Simulation summary

GaAl6PAs6 in Cm by DFT (PBEsol) -> computed bandgap energy 1.30 eV
ruthenium aluminide in P6̄m2, lattice fixed to that of AgAl by DFT (PBEsol) -> computed bandgap energy 0.00 eV; vs experiment: unstrained RuAl (Pm-3m): band gap = 0 eV (metallic, no gap)
double perovskite Ba₂ScTaO₆ in Fm3̄m by r2SCAN meta-GGA -> computed bandgap energy 3.62 eV; vs experiment: band gap = 4.66 eV (powder, diffuse reflectance)
CsMgI3 in P63/mmc, on the lattice of CsMnI3 by r2SCAN+rVV10 -> computed bandgap energy 3.66 eV; vs experiment: unstrained CsMgI3 (CsNiCl3 type, P63/mmc): band gap = 4.8 eV (approximate value)